CsMnF4 (P4/n): calculated and measured properties

Curie temperature
- calculated, r2SCAN+U: 60 K
- experiment: 18.9 K

Lattice constant c
- calculated, hybrid DFT (HSE06): 6.409 Å
- calculated, DFT (r2SCAN): 6.332 Å
- calculated, PBE+U: 6.476 Å
- experiment: 6.307 Å (24.3 K)
- experiment: 6.638 Å (293 K, diffraction)

Lattice constant a
- calculated, PBE+U: 8.113 Å
- calculated, DFT (r2SCAN): 7.957 Å
- calculated, hybrid DFT (HSE06): 8.042 Å
- experiment: 7.944 Å (tetragonal, 298 K, X-ray diffraction)
- experiment: 7.915 Å (24.3 K)

Bulk modulus
- calculated, r2SCAN+U: 41 GPa
- calculated, r2SCAN+rVV10: 46 GPa
- experiment: 25 GPa (powder, 295 K, energy-dispersive X-ray diffraction under pressure)

Volume
- calculated, PBE+U: 17.76 Å³/atom
- calculated, r2SCAN+U: 16.78 Å³/atom
- calculated, DFT (r2SCAN): 16.7 Å³/atom
- calculated, r2SCAN+rVV10: 16.29 Å³/atom
- experiment: 17.45 Å³/atom (293 K, diffraction)